Computed values

[HSE06 hybrid DFT] BiGeTe3 in R-3: calculated band-gap energy = 0.89 eV
[r²SCAN+rVV10] ScPtGe in Pnma: calculated band-gap energy = 0.00 eV
[r²SCANh] orthopyroxene zinc metasilicate: calculated band-gap energy = 5.22 eV
[r2SCAN meta-GGA] LaRh3Ge2 in P63/mmc: calculated band-gap energy = 0.00 eV
[HSE06 hybrid DFT] LiTaO₂ in P6₃/mmc, No. 194: calculated band-gap energy = 2.71 eV
[an optimally tuned hybrid with spin-orbit coupling] xenotime-type lutetium arsenate: calculated band-gap energy = 7.32 eV
[r2SCAN meta-GGA] alpha-cadmium orthotellurate: calculated band-gap energy = 1.37 eV
[DD-RSH-CAM with spin-orbit coupling] CdAlSbTe in Pmm2, No. 25: calculated band-gap energy = 0.94 eV
[HSE06 hybrid DFT] AgCd2BO4 in I-42m: calculated band-gap energy = 1.39 eV
[r²SCANh] Cu₂MgSnTe₄ in I-42m, No. 121: calculated band-gap energy = 0.95 eV
[HSE06 hybrid DFT] Cu₃TaTe₄ (copper tantalum telluride) in P-43m, No. 215: calculated band-gap energy = 1.79 eV
[r²SCAN+rVV10] rhombohedral bismuth telluride: calculated band-gap energy = 0.70 eV; vs measured: band gap 0.15 eV (rhombohedral tetradymite, spectroscopy)
[r²SCANh] AgScSe₂ in P3m1, No. 156: calculated band-gap energy = 2.06 eV
[DD-r²SCANH] DyYO₃ in C2, No. 5 (remark: 4f levels left out): calculated band-gap energy = 6.73 eV
[r²SCANh] bronze-phase titanium dioxide: calculated band-gap energy = 4.12 eV; vs measured: band gap 3.0 eV (TiO2 (B), n-type)
[r²SCAN+rVV10] Cu₃Ga₃Te₄Se₂ in C2, No. 5: calculated band-gap energy = 0.65 eV
[HSE06 hybrid DFT] rankinite (tricalcium disilicate): calculated band-gap energy = 6.17 eV
[HSE06 hybrid DFT] AuBr2 in P-1: calculated band-gap energy = 1.14 eV
[PBE0] Ag2ZrTeO6 in R-3: calculated band-gap energy = 4.27 eV
[HSE06+D3] SnS₂ (tin disulfide) in Fdd2, No. 43: calculated band-gap energy = 3.25 eV; vs measured: SnS2 (hexagonal, P-3m1): band gap 2.3 eV
[r2SCAN meta-GGA] TlIn3 in Pm-3m: calculated band-gap energy = 0.00 eV; vs measured: In0.75Tl0.25 (alloy): band gap 0 eV (a metal, no gap)
[HSE06 hybrid DFT] Ba3In2P4 in C2/c: calculated band-gap energy = 1.82 eV
[r2SCAN meta-GGA] La₅Pb₃As in P6₃/mcm, No. 193: calculated band-gap energy = 0.00 eV
[an optimally tuned hybrid with spin-orbit coupling] orthorhombic strontium stannate in Pnma, No. 62: calculated band-gap energy = 4.27 eV; vs measured: optical gap 3.88 eV (298 K, direct allowed, undoped sample, UV-visible absorption)
[HSE06 hybrid DFT] ordered NaAlTe₁.₅S₀.₅ in C2, No. 5: calculated band-gap energy = 3.20 eV
[HSE06 hybrid DFT] BiMn2O5 in Pbam: calculated band-gap energy = 2.79 eV; vs measured: band gap 1.2 eV (approximate value)
[r2SCAN meta-GGA] Sr₂LaNbO₆ in P2₁/c, No. 14: calculated band-gap energy = 3.73 eV
[HSE06 hybrid DFT] LuMoO₄ in C2/c, No. 15: calculated band-gap energy = 1.45 eV
[HSE06 hybrid DFT] KSnIO₆ in P312, No. 149: calculated band-gap energy = 4.34 eV
[r²SCANh] SrGa₂S₄ (strontium thiogallate) in Fddd, No. 70: calculated band-gap energy = 3.93 eV; vs measured: band gap 4.4 eV (orthorhombic)
[rev-vdW-DF2] ThOs₂Si₂ in I4/mmm, No. 139: calculated band-gap energy = 0.00 eV
[r²SCAN+U] NiAu₂GeO₄ in P2/m, No. 10: calculated band-gap energy = 0.18 eV